First-principles data

Boltzmann equation in PET-MAD, on a structure that the potential relaxed and DFT didn't gives the barium nickel oxide BaNiO3 (P6_3/mmc) (temperature: 300, grain: 50) a direction-averaged lattice thermal conductivity at 300 K from the phonon BTE with a machine-learning interatomic potential of 17.88 W m-1 K-1, a lattice contribution to the thermal conductivity at 300 K, maximum over all directions (Boltzmann transport, machine-learnt potential) of 46.64 W m-1 K-1, a LTC in the most thermally resistive direction at 300 K from the phonon Boltzmann equation with MLIP force constants of 3.50 W m-1 K-1, a κ<sub>L</sub>,max/κ<sub>L</sub>,min at 300 K (MLIP, BTE) of 13.31, a κ<sub>L</sub>,avg (300 K, isotopically pure, BTE, MLIP) of 18.87 W m-1 K-1 and a mean relative phonon linewidth at 300 K (BTE, machine-learning potential) of 1.20 %.
Boltzmann equation in PET-OMat, on a structure that the potential relaxed and DFT didn't predicts that HgNi<sub>3</sub>O<sub>2</sub>(TeO<sub>3</sub>)<sub>2</sub> (R-3m) (temperature: 300) (remark: without scattering by spins) has a direction-averaged lattice thermal conductivity at 300 K from the phonon BTE with a machine-learning interatomic potential of 4.90 W m-1 K-1, a lattice contribution to the thermal conductivity at 300 K, maximum over all directions (Boltzmann transport, machine-learnt potential) of 5.24 W m-1 K-1, a LTC in the most thermally resistive direction at 300 K from the phonon Boltzmann equation with MLIP force constants of 4.22 W m-1 K-1, a κ<sub>L</sub>,max/κ<sub>L</sub>,min at 300 K (MLIP, BTE) of 1.24, a κ<sub>L</sub>,avg (300 K, isotopically pure, BTE, MLIP) of 4.98 W m-1 K-1 and an a-axis lattice thermal conductivity at 300 K (BTE, machine-learned potential) of 5.24 W m-1 K-1.
Boltzmann equation in PET-OMat, on a structure that the potential relaxed and DFT didn't predicts that HoCoO3 (P21/m) (temperature: 300) has a direction-averaged lattice thermal conductivity at 300 K from the phonon BTE with a machine-learning interatomic potential of 16.46 W m-1 K-1, a lattice contribution to the thermal conductivity at 300 K, maximum over all directions (Boltzmann transport, machine-learnt potential) of 22.32 W m-1 K-1, a LTC in the most thermally resistive direction at 300 K from the phonon Boltzmann equation with MLIP force constants of 5.96 W m-1 K-1, a κ<sub>L</sub>,max/κ<sub>L</sub>,min at 300 K (MLIP, BTE) of 3.75, a κ<sub>L</sub>,avg (300 K, isotopically pure, BTE, MLIP) of 16.47 W m-1 K-1 and a mean relative phonon linewidth at 300 K (BTE, machine-learning potential) of 0.82 %.
Boltzmann equation in PET-MAD, on a structure that the potential relaxed and DFT didn't gives Al2W3P2O8Se2S4 (P321) (temperature: 300) a direction-averaged lattice thermal conductivity at 300 K from the phonon BTE with a machine-learning interatomic potential of 24.37 W m-1 K-1, a κ<sub>L</sub>,avg (300 K, isotopically pure, BTE, MLIP) of 25.21 W m-1 K-1, a mean relative phonon linewidth at 300 K (BTE, machine-learning potential) of 1.38 %, a relative weight of the Wigner coherence term in κ<sub>lat</sub> at 300 K (BTE with an ML interatomic potential) of 1.43 %, a four-phonon scattering fraction for heat-carrying phonons at 300 K (BTE, MLIP) of 6.5 % and a mean free path above which phonons carry half of the heat at 300 K (Boltzmann transport, machine-learned potential) of 166.3 nm.
Boltzmann equation in PET-MAD, on a structure that the potential relaxed and DFT didn't gives BeSnAs<sub>2</sub> (I-42d) (temperature: 300) a direction-averaged lattice thermal conductivity at 300 K from the phonon BTE with a machine-learning interatomic potential of 25.39 W m-1 K-1, a lattice contribution to the thermal conductivity at 300 K, maximum over all directions (Boltzmann transport, machine-learnt potential) of 26.07 W m-1 K-1, a LTC in the most thermally resistive direction at 300 K from the phonon Boltzmann equation with MLIP force constants of 24.01 W m-1 K-1, a κ<sub>L</sub>,max/κ<sub>L</sub>,min at 300 K (MLIP, BTE) of 1.09, a κ<sub>L</sub>,avg (300 K, isotopically pure, BTE, MLIP) of 26.97 W m-1 K-1 and a mean relative phonon linewidth at 300 K (BTE, machine-learning potential) of 0.29 %.
Boltzmann equation in PET-OMat, on a structure that the potential relaxed and DFT didn't predicts that CaMnPt<sub>2</sub>O<sub>6</sub> (P2/m) (temperature: 300) has a direction-averaged lattice thermal conductivity at 300 K from the phonon BTE with a machine-learning interatomic potential of 12.93 W m-1 K-1, a lattice contribution to the thermal conductivity at 300 K, maximum over all directions (Boltzmann transport, machine-learnt potential) of 16.73 W m-1 K-1, a LTC in the most thermally resistive direction at 300 K from the phonon Boltzmann equation with MLIP force constants of 9.24 W m-1 K-1, a κ<sub>L</sub>,max/κ<sub>L</sub>,min at 300 K (MLIP, BTE) of 1.81, a κ<sub>L</sub>,avg (300 K, isotopically pure, BTE, MLIP) of 12.99 W m-1 K-1 and a mean relative phonon linewidth at 300 K (BTE, machine-learning potential) of 1.88 %.
Boltzmann equation in PET-MAD, on a structure that the potential relaxed and DFT didn't gives chalcopyrite BeGeP<sub>2</sub> (temperature: 300) a direction-averaged lattice thermal conductivity at 300 K from the phonon BTE with a machine-learning interatomic potential of 61.95 W m-1 K-1, a lattice contribution to the thermal conductivity at 300 K, maximum over all directions (Boltzmann transport, machine-learnt potential) of 62.46 W m-1 K-1, a LTC in the most thermally resistive direction at 300 K from the phonon Boltzmann equation with MLIP force constants of 60.93 W m-1 K-1, a κ<sub>L</sub>,max/κ<sub>L</sub>,min at 300 K (MLIP, BTE) of 1.03, a κ<sub>L</sub>,avg (300 K, isotopically pure, BTE, MLIP) of 72.85 W m-1 K-1 and a mean relative phonon linewidth at 300 K (BTE, machine-learning potential) of 0.24 %.
Boltzmann equation in PET-MAD, on a structure that the potential relaxed and DFT didn't predicts that SnO<sub>2</sub> (Pbcn) (temperature: 300) has a direction-averaged lattice thermal conductivity at 300 K from the phonon BTE with a machine-learning interatomic potential of 27.86 W m-1 K-1, a lattice contribution to the thermal conductivity at 300 K, maximum over all directions (Boltzmann transport, machine-learnt potential) of 31.15 W m-1 K-1, a LTC in the most thermally resistive direction at 300 K from the phonon Boltzmann equation with MLIP force constants of 25.23 W m-1 K-1, a κ<sub>L</sub>,max/κ<sub>L</sub>,min at 300 K (MLIP, BTE) of 1.23, a κ<sub>L</sub>,avg (300 K, isotopically pure, BTE, MLIP) of 28.97 W m-1 K-1 and a mean relative phonon linewidth at 300 K (BTE, machine-learning potential) of 0.68 %. Experimentally, SnO2 (P42/mnm) has a thermal conductivity of 30.4 W/(m K) (328 K).
Boltzmann equation in PET-MAD, on a structure that the potential relaxed and DFT didn't predicts that LaZr<sub>6</sub>Ni<sub>7</sub>In<sub>3</sub>Bi<sub>4</sub> (R3) (temperature: 300) has a direction-averaged lattice thermal conductivity at 300 K from the phonon BTE with a machine-learning interatomic potential of 4.44 W m-1 K-1, a lattice contribution to the thermal conductivity at 300 K, maximum over all directions (Boltzmann transport, machine-learnt potential) of 4.59 W m-1 K-1, a LTC in the most thermally resistive direction at 300 K from the phonon Boltzmann equation with MLIP force constants of 4.37 W m-1 K-1, a κ<sub>L</sub>,max/κ<sub>L</sub>,min at 300 K (MLIP, BTE) of 1.05, a κ<sub>L</sub>,avg (300 K, isotopically pure, BTE, MLIP) of 4.46 W m-1 K-1 and a mean relative phonon linewidth at 300 K (BTE, machine-learning potential) of 0.91 %.
Boltzmann equation in PET-MAD, on a structure that the potential relaxed and DFT didn't gives CuAlO2 (R-3m) (temperature: 300) a direction-averaged lattice thermal conductivity at 300 K from the phonon BTE with a machine-learning interatomic potential of 61.43 W m-1 K-1, a lattice contribution to the thermal conductivity at 300 K, maximum over all directions (Boltzmann transport, machine-learnt potential) of 81.02 W m-1 K-1, a LTC in the most thermally resistive direction at 300 K from the phonon Boltzmann equation with MLIP force constants of 51.64 W m-1 K-1, a κ<sub>L</sub>,max/κ<sub>L</sub>,min at 300 K (MLIP, BTE) of 1.57, a κ<sub>L</sub>,avg (300 K, isotopically pure, BTE, MLIP) of 62.72 W m-1 K-1 and a mean relative phonon linewidth at 300 K (BTE, machine-learning potential) of 1.02 %. When CuAlO2 (R-3m) is measured, the thermal conductivity is 3.5 W/(m K) (delafossite, 298 K, bulk material).
Boltzmann equation in PET-OMat, on a structure that the potential relaxed and DFT didn't predicts that Mg<sub>4</sub>MnO<sub>5</sub> (I4/mmm) (temperature: 300, grain: 20) has a direction-averaged lattice thermal conductivity at 300 K from the phonon BTE with a machine-learning interatomic potential of 15.63 W m-1 K-1, a lattice contribution to the thermal conductivity at 300 K, maximum over all directions (Boltzmann transport, machine-learnt potential) of 17.49 W m-1 K-1, a LTC in the most thermally resistive direction at 300 K from the phonon Boltzmann equation with MLIP force constants of 11.92 W m-1 K-1, a κ<sub>L</sub>,max/κ<sub>L</sub>,min at 300 K (MLIP, BTE) of 1.47, a κ<sub>L</sub>,avg (300 K, isotopically pure, BTE, MLIP) of 16.02 W m-1 K-1 and a mean relative phonon linewidth at 300 K (BTE, machine-learning potential) of 1.91 %.
Boltzmann equation in PET-MAD, on a structure that the potential relaxed and DFT didn't predicts that YCuO<sub>2</sub> (R-3m) (temperature: 300) has a direction-averaged lattice thermal conductivity at 300 K from the phonon BTE with a machine-learning interatomic potential of 21.35 W m-1 K-1, a lattice contribution to the thermal conductivity at 300 K, maximum over all directions (Boltzmann transport, machine-learnt potential) of 24.82 W m-1 K-1, a LTC in the most thermally resistive direction at 300 K from the phonon Boltzmann equation with MLIP force constants of 19.62 W m-1 K-1, a κ<sub>L</sub>,max/κ<sub>L</sub>,min at 300 K (MLIP, BTE) of 1.26, a κ<sub>L</sub>,avg (300 K, isotopically pure, BTE, MLIP) of 21.57 W m-1 K-1 and a mean relative phonon linewidth at 300 K (BTE, machine-learning potential) of 1.63 %.
Boltzmann equation in PET-MAD, on a structure that the potential relaxed and DFT didn't gives GaSbO<sub>4</sub> (Cmmm) (temperature: 300) a direction-averaged lattice thermal conductivity at 300 K from the phonon BTE with a machine-learning interatomic potential of 30.50 W m-1 K-1, a lattice contribution to the thermal conductivity at 300 K, maximum over all directions (Boltzmann transport, machine-learnt potential) of 40.17 W m-1 K-1, a LTC in the most thermally resistive direction at 300 K from the phonon Boltzmann equation with MLIP force constants of 17.68 W m-1 K-1, a κ<sub>L</sub>,max/κ<sub>L</sub>,min at 300 K (MLIP, BTE) of 2.27, a κ<sub>L</sub>,avg (300 K, isotopically pure, BTE, MLIP) of 30.88 W m-1 K-1 and a mean relative phonon linewidth at 300 K (BTE, machine-learning potential) of 0.97 %.
Boltzmann equation in PET-MAD, on a structure that the potential relaxed and DFT didn't gives Mg<sub>2</sub>AlNbO<sub>6</sub> (R3) (temperature: 300) a direction-averaged lattice thermal conductivity at 300 K from the phonon BTE with a machine-learning interatomic potential of 8.58 W m-1 K-1, a lattice contribution to the thermal conductivity at 300 K, maximum over all directions (Boltzmann transport, machine-learnt potential) of 8.80 W m-1 K-1, a LTC in the most thermally resistive direction at 300 K from the phonon Boltzmann equation with MLIP force constants of 8.14 W m-1 K-1, a κ<sub>L</sub>,max/κ<sub>L</sub>,min at 300 K (MLIP, BTE) of 1.08, a κ<sub>L</sub>,avg (300 K, isotopically pure, BTE, MLIP) of 8.63 W m-1 K-1 and a mean relative phonon linewidth at 300 K (BTE, machine-learning potential) of 1.60 %.
Boltzmann equation in PET-MAD, on a structure that the potential relaxed and DFT didn't predicts that BaThTe<sub>3</sub> (Pnma) (temperature: 300) has a direction-averaged lattice thermal conductivity at 300 K from the phonon BTE with a machine-learning interatomic potential of 0.87 W m-1 K-1, a lattice contribution to the thermal conductivity at 300 K, maximum over all directions (Boltzmann transport, machine-learnt potential) of 0.98 W m-1 K-1, a LTC in the most thermally resistive direction at 300 K from the phonon Boltzmann equation with MLIP force constants of 0.81 W m-1 K-1, a κ<sub>L</sub>,max/κ<sub>L</sub>,min at 300 K (MLIP, BTE) of 1.21, a κ<sub>L</sub>,avg (300 K, isotopically pure, BTE, MLIP) of 0.88 W m-1 K-1 and a mean relative phonon linewidth at 300 K (BTE, machine-learning potential) of 2.80 %.
Boltzmann equation in PET-OMat, on a structure that the potential relaxed and DFT didn't predicts that CsNaMo<sub>2</sub>O<sub>4</sub> (R-3m) (temperature: 300) has a direction-averaged lattice thermal conductivity at 300 K from the phonon BTE with a machine-learning interatomic potential of 5.70 W m-1 K-1, a lattice contribution to the thermal conductivity at 300 K, maximum over all directions (Boltzmann transport, machine-learnt potential) of 8.23 W m-1 K-1, a LTC in the most thermally resistive direction at 300 K from the phonon Boltzmann equation with MLIP force constants of 0.63 W m-1 K-1, a κ<sub>L</sub>,max/κ<sub>L</sub>,min at 300 K (MLIP, BTE) of 13.05, a κ<sub>L</sub>,avg (300 K, isotopically pure, BTE, MLIP) of 5.89 W m-1 K-1 and a mean relative phonon linewidth at 300 K (BTE, machine-learning potential) of 3.48 %.
Boltzmann equation in PET-MAD, on a structure that the potential relaxed and DFT didn't predicts that SiO<sub>2</sub> (I-42d) (temperature: 300) has a direction-averaged lattice thermal conductivity at 300 K from the phonon BTE with a machine-learning interatomic potential of 13.08 W m-1 K-1, a lattice contribution to the thermal conductivity at 300 K, maximum over all directions (Boltzmann transport, machine-learnt potential) of 14.06 W m-1 K-1, a LTC in the most thermally resistive direction at 300 K from the phonon Boltzmann equation with MLIP force constants of 11.10 W m-1 K-1, a κ<sub>L</sub>,max/κ<sub>L</sub>,min at 300 K (MLIP, BTE) of 1.27, a κ<sub>L</sub>,avg (300 K, isotopically pure, BTE, MLIP) of 13.10 W m-1 K-1 and a mean relative phonon linewidth at 300 K (BTE, machine-learning potential) of 2.44 %. In the lab, SiO2 (amorphous, fused quartz glass) shows a thermal conductivity of 1.4 W/(m K).
Boltzmann equation in PET-MAD, on a structure that the potential relaxed and DFT didn't predicts that Be<sub>2</sub>SnGeAs<sub>4</sub> (I-4) (temperature: 300) has a direction-averaged lattice thermal conductivity at 300 K from the phonon BTE with a machine-learning interatomic potential of 27.95 W m-1 K-1, a lattice contribution to the thermal conductivity at 300 K, maximum over all directions (Boltzmann transport, machine-learnt potential) of 29.34 W m-1 K-1, a LTC in the most thermally resistive direction at 300 K from the phonon Boltzmann equation with MLIP force constants of 25.17 W m-1 K-1, a κ<sub>L</sub>,max/κ<sub>L</sub>,min at 300 K (MLIP, BTE) of 1.17, a κ<sub>L</sub>,avg (300 K, isotopically pure, BTE, MLIP) of 29.56 W m-1 K-1 and a mean relative phonon linewidth at 300 K (BTE, machine-learning potential) of 0.33 %.
Boltzmann equation in PET-MAD, on a structure that the potential relaxed and DFT didn't predicts that CaHfV<sub>2</sub>O<sub>8</sub> (I-4) (temperature: 300) has a direction-averaged lattice thermal conductivity at 300 K from the phonon BTE with a machine-learning interatomic potential of 3.04 W m-1 K-1, a lattice contribution to the thermal conductivity at 300 K, maximum over all directions (Boltzmann transport, machine-learnt potential) of 3.19 W m-1 K-1, a LTC in the most thermally resistive direction at 300 K from the phonon Boltzmann equation with MLIP force constants of 2.74 W m-1 K-1, a κ<sub>L</sub>,max/κ<sub>L</sub>,min at 300 K (MLIP, BTE) of 1.16, a κ<sub>L</sub>,avg (300 K, isotopically pure, BTE, MLIP) of 3.05 W m-1 K-1 and a mean relative phonon linewidth at 300 K (BTE, machine-learning potential) of 1.89 %.
Boltzmann equation in PET-MAD, on a structure that the potential relaxed and DFT didn't gives PbMoO<sub>4</sub> (P2<sub>1</sub>/c) (temperature: 300) a direction-averaged lattice thermal conductivity at 300 K from the phonon BTE with a machine-learning interatomic potential of 0.97 W m-1 K-1, a lattice contribution to the thermal conductivity at 300 K, maximum over all directions (Boltzmann transport, machine-learnt potential) of 1.26 W m-1 K-1, a LTC in the most thermally resistive direction at 300 K from the phonon Boltzmann equation with MLIP force constants of 0.58 W m-1 K-1, a κ<sub>L</sub>,max/κ<sub>L</sub>,min at 300 K (MLIP, BTE) of 2.17, a κ<sub>L</sub>,avg (300 K, isotopically pure, BTE, MLIP) of 0.98 W m-1 K-1 and a mean relative phonon linewidth at 300 K (BTE, machine-learning potential) of 5.14 %. Experiment gives PbMoO4 (I41/a) a thermal conductivity of 1.5 W/(m K) (295 K, quoted from Pinnow et al.).
Boltzmann equation in PET-MAD, on a structure that the potential relaxed and DFT didn't predicts that MgTiSb2O8 (Cmm2) (temperature: 300, grain: 20) has a direction-averaged lattice thermal conductivity at 300 K from the phonon BTE with a machine-learning interatomic potential of 19.26 W m-1 K-1, a lattice contribution to the thermal conductivity at 300 K, maximum over all directions (Boltzmann transport, machine-learnt potential) of 22.65 W m-1 K-1, a LTC in the most thermally resistive direction at 300 K from the phonon Boltzmann equation with MLIP force constants of 14.37 W m-1 K-1, a κ<sub>L</sub>,max/κ<sub>L</sub>,min at 300 K (MLIP, BTE) of 1.58, a κ<sub>L</sub>,avg (300 K, isotopically pure, BTE, MLIP) of 19.47 W m-1 K-1 and a mean relative phonon linewidth at 300 K (BTE, machine-learning potential) of 1.09 %.
Boltzmann equation in PET-MAD, on a structure that the potential relaxed and DFT didn't predicts that ZnBe<sub>4</sub>Se<sub>5</sub> (I-4m2) (temperature: 300, grain: 20) has a direction-averaged lattice thermal conductivity at 300 K from the phonon BTE with a machine-learning interatomic potential of 30.01 W m-1 K-1, a lattice contribution to the thermal conductivity at 300 K, maximum over all directions (Boltzmann transport, machine-learnt potential) of 36.19 W m-1 K-1, a LTC in the most thermally resistive direction at 300 K from the phonon Boltzmann equation with MLIP force constants of 17.65 W m-1 K-1, a κ<sub>L</sub>,max/κ<sub>L</sub>,min at 300 K (MLIP, BTE) of 2.05, a κ<sub>L</sub>,avg (300 K, isotopically pure, BTE, MLIP) of 37.20 W m-1 K-1 and a mean relative phonon linewidth at 300 K (BTE, machine-learning potential) of 0.38 %.
Boltzmann equation in PET-MAD, on a structure that the potential relaxed and DFT didn't predicts that LiGeAsO<sub>5</sub> (P-1) (temperature: 300) has a direction-averaged lattice thermal conductivity at 300 K from the phonon BTE with a machine-learning interatomic potential of 18.98 W m-1 K-1, a lattice contribution to the thermal conductivity at 300 K, maximum over all directions (Boltzmann transport, machine-learnt potential) of 27.06 W m-1 K-1, a LTC in the most thermally resistive direction at 300 K from the phonon Boltzmann equation with MLIP force constants of 5.22 W m-1 K-1, a κ<sub>L</sub>,max/κ<sub>L</sub>,min at 300 K (MLIP, BTE) of 5.19, a κ<sub>L</sub>,avg (300 K, isotopically pure, BTE, MLIP) of 19.22 W m-1 K-1 and a mean relative phonon linewidth at 300 K (BTE, machine-learning potential) of 1.53 %.
Boltzmann equation in PET-OMat, on a structure that the potential relaxed and DFT didn't predicts that ZnMnSnN<sub>3</sub> (C222) (temperature: 300) (remark: without scattering by spins) has a direction-averaged lattice thermal conductivity at 300 K from the phonon BTE with a machine-learning interatomic potential of 14.92 W m-1 K-1, a lattice contribution to the thermal conductivity at 300 K, maximum over all directions (Boltzmann transport, machine-learnt potential) of 16.73 W m-1 K-1, a LTC in the most thermally resistive direction at 300 K from the phonon Boltzmann equation with MLIP force constants of 12.36 W m-1 K-1, a κ<sub>L</sub>,max/κ<sub>L</sub>,min at 300 K (MLIP, BTE) of 1.35, a κ<sub>L</sub>,avg (300 K, isotopically pure, BTE, MLIP) of 15.58 W m-1 K-1 and an a-axis lattice thermal conductivity at 300 K (BTE, machine-learned potential) of 16.73 W m-1 K-1.
Boltzmann equation in PET-MAD, on a structure that the potential relaxed and DFT didn't predicts that GaSi2PO2N4 (P1) (temperature: 300) has a direction-averaged lattice thermal conductivity at 300 K from the phonon BTE with a machine-learning interatomic potential of 31.97 W m-1 K-1, a lattice contribution to the thermal conductivity at 300 K, maximum over all directions (Boltzmann transport, machine-learnt potential) of 36.05 W m-1 K-1, a LTC in the most thermally resistive direction at 300 K from the phonon Boltzmann equation with MLIP force constants of 26.34 W m-1 K-1, a κ<sub>L</sub>,max/κ<sub>L</sub>,min at 300 K (MLIP, BTE) of 1.37, a κ<sub>L</sub>,avg (300 K, isotopically pure, BTE, MLIP) of 32.35 W m-1 K-1 and a mean relative phonon linewidth at 300 K (BTE, machine-learning potential) of 0.63 %.
Boltzmann equation in PET-MAD, on a structure that the potential relaxed and DFT didn't predicts that ZnWS<sub>4</sub> (I-4) (temperature: 300) has a direction-averaged lattice thermal conductivity at 300 K from the phonon BTE with a machine-learning interatomic potential of 1.80 W m-1 K-1, a lattice contribution to the thermal conductivity at 300 K, maximum over all directions (Boltzmann transport, machine-learnt potential) of 2.21 W m-1 K-1, a LTC in the most thermally resistive direction at 300 K from the phonon Boltzmann equation with MLIP force constants of 1.60 W m-1 K-1, a κ<sub>L</sub>,max/κ<sub>L</sub>,min at 300 K (MLIP, BTE) of 1.38, a κ<sub>L</sub>,avg (300 K, isotopically pure, BTE, MLIP) of 1.81 W m-1 K-1 and a mean relative phonon linewidth at 300 K (BTE, machine-learning potential) of 3.26 %.
Boltzmann equation in PET-MAD, on a structure that the potential relaxed and DFT didn't predicts that CuRhO<sub>2</sub> (P6<sub>3</sub>/mmc) (temperature: 300, grain: 50) has a direction-averaged lattice thermal conductivity at 300 K from the phonon BTE with a machine-learning interatomic potential of 57.50 W m-1 K-1, a lattice contribution to the thermal conductivity at 300 K, maximum over all directions (Boltzmann transport, machine-learnt potential) of 59.23 W m-1 K-1, a LTC in the most thermally resistive direction at 300 K from the phonon Boltzmann equation with MLIP force constants of 54.04 W m-1 K-1, a κ<sub>L</sub>,max/κ<sub>L</sub>,min at 300 K (MLIP, BTE) of 1.10, a κ<sub>L</sub>,avg (300 K, isotopically pure, BTE, MLIP) of 58.98 W m-1 K-1 and a mean relative phonon linewidth at 300 K (BTE, machine-learning potential) of 1.37 %.
Boltzmann equation in PET-MAD, on a structure that the potential relaxed and DFT didn't predicts that Cs3NaHf2O6 (Ima2) (temperature: 300) has a direction-averaged lattice thermal conductivity at 300 K from the phonon BTE with a machine-learning interatomic potential of 0.78 W m-1 K-1, a lattice contribution to the thermal conductivity at 300 K, maximum over all directions (Boltzmann transport, machine-learnt potential) of 1.36 W m-1 K-1, a LTC in the most thermally resistive direction at 300 K from the phonon Boltzmann equation with MLIP force constants of 0.43 W m-1 K-1, a κ<sub>L</sub>,max/κ<sub>L</sub>,min at 300 K (MLIP, BTE) of 3.18, a κ<sub>L</sub>,avg (300 K, isotopically pure, BTE, MLIP) of 0.79 W m-1 K-1 and a mean relative phonon linewidth at 300 K (BTE, machine-learning potential) of 4.80 %.
Boltzmann equation in PET-MAD, on a structure that the potential relaxed and DFT didn't gives BaPbIn<sub>12</sub>Te<sub>20</sub> (C2) (temperature: 300) a direction-averaged lattice thermal conductivity at 300 K from the phonon BTE with a machine-learning interatomic potential of 0.63 W m-1 K-1, a lattice contribution to the thermal conductivity at 300 K, maximum over all directions (Boltzmann transport, machine-learnt potential) of 0.84 W m-1 K-1, a LTC in the most thermally resistive direction at 300 K from the phonon Boltzmann equation with MLIP force constants of 0.44 W m-1 K-1, a κ<sub>L</sub>,max/κ<sub>L</sub>,min at 300 K (MLIP, BTE) of 1.88, a κ<sub>L</sub>,avg (300 K, isotopically pure, BTE, MLIP) of 0.63 W m-1 K-1 and a mean relative phonon linewidth at 300 K (BTE, machine-learning potential) of 1.89 %.
Boltzmann equation in PET-MAD, on a structure that the potential relaxed and DFT didn't gives LiScMg<sub>2</sub>Sn<sub>2</sub> (P-4m2) (temperature: 300, grain: 50) a direction-averaged lattice thermal conductivity at 300 K from the phonon BTE with a machine-learning interatomic potential of 6.21 W m-1 K-1, a lattice contribution to the thermal conductivity at 300 K, maximum over all directions (Boltzmann transport, machine-learnt potential) of 6.28 W m-1 K-1, a LTC in the most thermally resistive direction at 300 K from the phonon Boltzmann equation with MLIP force constants of 6.08 W m-1 K-1, a κ<sub>L</sub>,max/κ<sub>L</sub>,min at 300 K (MLIP, BTE) of 1.03, a κ<sub>L</sub>,avg (300 K, isotopically pure, BTE, MLIP) of 6.39 W m-1 K-1 and a mean relative phonon linewidth at 300 K (BTE, machine-learning potential) of 1.36 %.
Boltzmann equation in PET-MAD, on a structure that the potential relaxed and DFT didn't predicts that Zn2W3O8 (P213) (temperature: 300, grain: 50) has a direction-averaged lattice thermal conductivity at 300 K from the phonon BTE with a machine-learning interatomic potential of 7.41 W m-1 K-1, a lattice contribution to the thermal conductivity at 300 K, maximum over all directions (Boltzmann transport, machine-learnt potential) of 7.41 W m-1 K-1, a LTC in the most thermally resistive direction at 300 K from the phonon Boltzmann equation with MLIP force constants of 7.41 W m-1 K-1, a κ<sub>L</sub>,avg (300 K, isotopically pure, BTE, MLIP) of 7.46 W m-1 K-1, a mean relative phonon linewidth at 300 K (BTE, machine-learning potential) of 1.61 % and a relative weight of the Wigner coherence term in κ<sub>lat</sub> at 300 K (BTE with an ML interatomic potential) of 4.14 %.
Boltzmann equation in PET-MAD, on a structure that the potential relaxed and DFT didn't gives GeSi<sub>2</sub>N<sub>4</sub> (P2<sub>1</sub>/m) (temperature: 300) a direction-averaged lattice thermal conductivity at 300 K from the phonon BTE with a machine-learning interatomic potential of 90.13 W m-1 K-1, a lattice contribution to the thermal conductivity at 300 K, maximum over all directions (Boltzmann transport, machine-learnt potential) of 151.12 W m-1 K-1, a LTC in the most thermally resistive direction at 300 K from the phonon Boltzmann equation with MLIP force constants of 52.35 W m-1 K-1, a κ<sub>L</sub>,max/κ<sub>L</sub>,min at 300 K (MLIP, BTE) of 2.89, a κ<sub>L</sub>,avg (300 K, isotopically pure, BTE, MLIP) of 100.87 W m-1 K-1 and a mean relative phonon linewidth at 300 K (BTE, machine-learning potential) of 0.20 %.